DFT results

[GGA-PBEsol] ordered ZnS0.5Se0.25Te0.25 in R3m: calculated band gap = 0.00 eV
[PET-OMAD-S+D3(BJ) (machine-learned potential)] MgCaSrPAs in Cmc21, +3.6% biaxial strain in the (100) plane: energy relative to the unstrained cell = 14.38 meV/atom, mean in-plane stress, positive in tension = 2.599 GPa
[r²SCAN] ordered Ta0.5Nb0.5Mo6 in R-3, -0.75% biaxial strain in the (0001) plane: density of states within about 0.4 eV of the Fermi level = 0.520 states/eV per atom, energy relative to the unstrained cell = 2.181 meV/atom, mean in-plane stress, positive in tension = -3.036 GPa
[HSE] Rh2BaB2 in I4/mmm: density of states within about 0.2 eV of the Fermi level = 0.152 states/eV per atom
[r2SCAN+D3(BJ)] GaS in R-3m, -2% biaxial strain in the (10-10) plane: volume = 20.8 Å³ per atom [observed: unstrained GaS (P63/mmc): volume 21.57 Å³/atom (diffraction)]
[MACE-MPA-0 (machine-learned potential)] Ta2Lu3Y3O14 in C2: shear modulus (Hill average) = 82.31 GPa, Young's modulus (Hill average) = 206.7 GPa, Poisson's ratio (Hill average) = 0.256, longitudinal speed of sound in a polycrystal = 5.660 km/s, transverse speed of sound in a polycrystal = 3.243 km/s, elastic Debye temperature = 452.9 K
[MACE-MPA-0 (machine-learned potential)] NiFeMn8Ti10 in I4/mmm: lowest optical phonon at the zone centre (negative if imaginary) = 63.86 cm⁻¹
[GGA-PBEsol] NiPd8In5 in Amm2, on the lattice of NiAg8In5: calculated band gap = 0.00 eV
[r²SCAN] Al3Ga2Sc3As8 in Cmm2: mean electron effective mass = 0.28 electron masses
[optPBE-vdW] ordered AuTe0.5S0.5 in Cmc21 (remark: doubtful: it relaxed to a cell whose proportions differ from the given one's by over 8%): formation energy = 0.03 eV per atom
[r²SCAN] ordered W1.5Mo0.5CuAl5 in P4/mmm, +0.5% biaxial strain in the (001) plane: energy relative to the unstrained cell = 0.843 meV/atom, mean in-plane stress, positive in tension = 1.922 GPa
[DFT-LDA] HfAl2ZnN4 in I-42m: lowest optical phonon at the zone centre (negative if imaginary) = 171.4 cm⁻¹
[PBEsol0] LiRbGeF6 in P312, +3% biaxial strain in the (11-20) plane: calculated smallest direct gap = 9.287 eV, median energy of the optical transitions = 19.29 eV
[rev-vdW-DF2] CS2 in Pa-3, +0.8% biaxial strain in the (001) plane: energy relative to the unstrained cell = 0.016 meV/atom, mean in-plane stress, positive in tension = 0.085 GPa
[HSE] HgKH3 in Pm-3m: bulk modulus = 44 GPa
[SevenNet-0 (machine-learned potential)] UAl3 in Pm-3m, +1.5% uniaxial strain along [001] (remark: not the ground state): volume = 19.4 Å³ per atom [observed: unstrained UAl3 (Pm-3m): volume 19.23 Å³/atom (diffraction)]
[GGA-PBEsol] BeZnSe2 in Cm: hole mass (harmonic mean over directions) = 0.341 m_e
[GGA-PBEsol] Ti6NiBi2 in P-62m: volume = 17.8 Å³ per atom
[HSE] Al3B2As5 in Imm2, on the lattice of Ga3B2As5: calculated band gap = 1.38 eV
[PET-OMat-S (machine-learned potential)] TiNiGe in P-62m: volume = 14.0 Å³ per atom
[GGA-PBEsol] Ru8Mo in I4/mmm, on the lattice of MoNi8: mean distance to the nearest neighbour = 2.469 Å, mean distance from the Ru site to its 12 nearest neighbours = 2.481 Å
[GGA-PBEsol] Rh2V5Ta in P-4m2, +2% biaxial strain in the (001) plane, other dimensions held (remark: doubtful: the average over energy may be far from the value at the Fermi level itself, and can even change the other way): density of states within about 0.2 eV of the Fermi level = 0.840 states/eV per atom
[PET-OMat-S (machine-learned potential)] Mg6S2SeTe3 in P3m1: elastic constant C44 = 10.81 GPa, Poisson's ratio (Hill average) = 0.344, longitudinal speed of sound in a polycrystal = 4.269 km/s, transverse speed of sound in a polycrystal = 2.084 km/s, elastic Debye temperature = 226.6 K
[GGA-PBEsol] ordered InGa0.5Al0.5O3 in Cm, +1% biaxial strain in the (010) plane: volume = 11.8 Å³ per atom